rhombohedral COTe [R3m, #160], at 2 GPa by HSE06+D3 → atomic volume 23.6 Å³/atom
LaRhAuGa2 [P4/nmm] by HSE → atomic volume 20.0 Å³/atom
orthorhombic ordered Mo0.75W0.25Te2 [Imm2, #44] by vdW-DF-cx (remark: doubtful: it includes the strain energy of another functional's geometry) → formation energy per atom -0.18 eV atom⁻¹
tetragonal CoZrLiSi [P42/mmc, #131] by r²SCAN → density of states N(E) averaged over approximately EF ± 0.4 eV 0.257 states/eV per atom, spin polarization near EF -24.12 %, largest on-site spin moment 0.911 Bohr magnetons, ΔE vs. F-43m order 207.1 meV/atom
ZrSe3 [P21/m] by HSE06+D3 → atomic volume 24.2 Å³/atom; vs measured: volume 23.89 Å³/atom (diffraction)
rhombohedral ReLi2S3 [R-3c, #167] by N12 → density of states N(E) averaged over approximately EF ± 0.4 eV 0.482 states/eV per atom
Ga2AlP3 [Cm] by DFT-LDA → calculated bandgap energy 1.53 eV
orthorhombic Co4Ir2MoTi [Amm2, #38] by r²SCAN → compression modulus 286 GPa
alpha-Ga2O3 [R-3c] by r²SCAN → atomic volume 9.7 Å³/atom; vs measured: Ga2O3 (C2/m): volume 10.44 Å³/atom (273 K, diffraction)
rhombohedral Mn2WV2 [R-3m, #166] by MACE-MPA-0 (machine-learned potential) → atomic volume 13.0 Å³/atom
trigonal Pb3Mg3Se5Te [P3m1, #156] by TM → average electron effective mass 0.75 m₀
trigonal Hf7TaN4 [P3m1, #156], fixed TaNb7N4 cell by HSE → calculated bandgap energy 0.00 eV
Bi-I, -2% isotropic strain within the (10-10) plane by rev-vdW-DF2 → density of states N(E) averaged over approximately EF ± 0.2 eV 0.108 states/eV per atom
tetragonal AlGa6Mg [P4/mmm, #123], at 10 GPa by r²SCAN → density of states N(E) averaged over approximately EF ± 0.2 eV 0.325 states/eV per atom
rhombohedral Sn4Co3 [R-3m, #166] by GGA-PBEsol → formation energy per atom 0.00 eV atom⁻¹
gamma′-Co3Ta, +0.75% shear deformation between [001] and [110] by EAM (force field) → elastic strain energy 0.249 meV/atom, σ_shear 0.862 GPa
triclinic C5H5BrNO4Re [P-1, #2], at 3 GPa by CAM-B3LYP → calculated bandgap energy 6.94 eV
rhombohedral MnBaS2O8 [R-3, #148] by MACE-MPA-0 (machine-learned potential) → atomic volume 13.8 Å³/atom
hexagonal Ag3Ga [P63/mmc, #194] by r²SCAN → formation energy per atom 0.01 eV atom⁻¹
hexagonal MnBe3KF9 [P-6c2, #188] by PBE+U → a 6.761 Å, lattice parameter c 9.936 Å; vs measured: a = 6.661, c = 9.761 Å (benitoite type, X-ray powder diffraction)
monoclinic AlYCl6 [C2, #5], +2% isotropic strain within the (001) plane by HSE06+D3 → atomic volume 28.0 Å³/atom
rhombohedral V2Zr2C3N [R-3m, #166] by SevenNet-l3i5 (machine-learned potential) → C44 164.0 GPa, VRH Poisson's ratio 0.267, longitudinal acoustic velocity (polycrystalline average) 8.249 km/s, polycrystalline shear wave velocity 4.654 km/s, Debye temperature ΘD from the average sound velocity 694.5 K
monoclinic Mn2Mg2S3Se [Cm, #8] by r²SCAN → average electron effective mass 1.32 m₀
trigonal Al2Ag6Ni3Ir [P3m1, #156] by LDA (VWN) → density of states N(E) averaged over approximately EF ± 0.4 eV 0.625 states/eV per atom